How well do first-principles methods describe rhombohedral NdOF (R-3m)?

Highest zone-center phonon (calculated without LO-TO splitting). Calculations give 463 cm⁻¹ with r2SCAN. In the lab it is 431.6 cm⁻¹ (powder, 1.7 K, Raman).

Formation energy. Calculations give -4.158 eV/atom with r2SCAN+rVV10, -3.931 eV/atom with rev-vdW-DF2, -3.738 eV/atom with PBE, -3.944 eV/atom with optB86b-vdW, -4.11 eV/atom with r2SCAN and -3.966 eV/atom with vdW-DF3-opt2. Experiment gives -1202 kJ/mol, or -4.152 eV/atom (formation enthalpy, powder, 298 K, oxide melt drop solution calorimetry).